Crystal  Symmetry  System  Theory  Calculated E_gap [eV]  experiment
cubic perovskite lead zirconate  -  -  r²SCAN  2.8  -
SnZrHfS6  P3m1, #156  +2% biaxial (0001) strain at constant perpendicular cell length  DFT-LDA  0.7  -
TiSO5  Pnma, #62  -0.8% equibiaxial strain in (001)  GGA-PBEsol  2.2  -
BiNaSe2  R-3m, #166  -  HSE06@PBE  1.7  -
cubic LaAlO3  Pm-3m  +3% uniaxial strain along [110]  HSE06@PBE  4.8  unstrained LaAlO3 (R-3c): band gap 5.6 eV (single crystal, optical measurement)
alpha-tungsten trioxide  P4/ncc, #130  -  r²SCAN  1.5  WO3 (P21/c): band gap 2.8 eV (n-type)
PbH4  Cmcm, #63  -  GGA-PBE  0.0  -
SnHfO4  R-3m, #166  5 GPa  vdW-DF-cx  2.1  -